DFT results

HfSnSe4 (space group R-3m), at 6 GPa by LDA (VWN) -> near-Fermi-level density of states (DOS, window half-width ≈ 0.2 eV) 0.525 states/eV per atom
In4P3Cl3 (space group P-1, triclinic) by optB88-vdW -> near-Fermi-level density of states (DOS, window half-width ≈ 0.2 eV) 0.359 states/eV per atom
CsCoCl3 (cesium cobalt trichloride) (space group P63/mmc, hexagonal), (0001)-layered antiferromagnetic order by AM05 -> near-Fermi-level density of states (DOS, window half-width ≈ 0.2 eV) 1.477 states/eV per atom, largest local spin magnetic moment μ_spin 2.398 μB; vs measured: CsCoCl3 (P63/mmc): ordered moment = 3.11 μB (for Co, extrapolated to 0 K, by neutron diffraction, on a single crystal)
B2 TiRh by revTPSS -> near-Fermi-level density of states (DOS, window half-width ≈ 0.2 eV) 1.382 states/eV per atom, mean magnitude of the group velocity on the Fermi surface 3.494 10⁵ m/s
FeSi (iron monosilicide) (space group P213, cubic), keeping the RuSi lattice by SCAN -> near-Fermi-level density of states (DOS, window half-width ≈ 0.2 eV) 0.777 states/eV per atom, spin polarisation in the vicinity of the Fermi level -50.87 %, largest local spin magnetic moment μ_spin 1.879 μB
CaMgHfGe2 (calcium magnesium hafnium germanide) (space group Cmmm, orthorhombic), (001)-plane biaxial strain: +1% by PBE -> near-Fermi-level density of states (DOS, window half-width ≈ 0.2 eV) 0.305 states/eV per atom, strain energy 1.812 meV atom⁻¹, mean biaxial stress (tension positive) 1.316 GPa
CoNiGeSi (space group Pm), +2% uniaxial strain along [001], other dimensions held by PBEsol -> near-Fermi-level density of states (DOS, window half-width ≈ 0.2 eV) 0.377 states/eV per atom, strain energy 4.035 meV atom⁻¹, σ_uniaxial (tensile > 0) 5.149 GPa
Ga4N2PAs (space group P3m1, trigonal), ε_[0001] = +2.25%, uniaxial by r²SCAN -> near-Fermi-level density of states (DOS, window half-width ≈ 0.2 eV) 0.075 states/eV per atom